Simulation summary

Task: estimate the DFT (PBEsol) result for Tl2Pd5Se6 (R-3m).
Answer: average volume per atom 21.6 A^3/atom

Task: estimate the r2SCAN meta-GGA result for ThIr2Al (No. 166).
Answer: average volume per atom 18.1 A^3/atom

Task: estimate the r2SCAN+rVV10 result for Ir3Pt4Cu2 (No. 164).
Answer: average volume per atom 14.0 A^3/atom

Q: What does r2SCAN+rVV10 give for YbO (Fm-3m)?
A: The average volume per atom is 13.4 A^3/atom.
Experimentally, it has a volume of 14.35 Å³/atom (diffraction).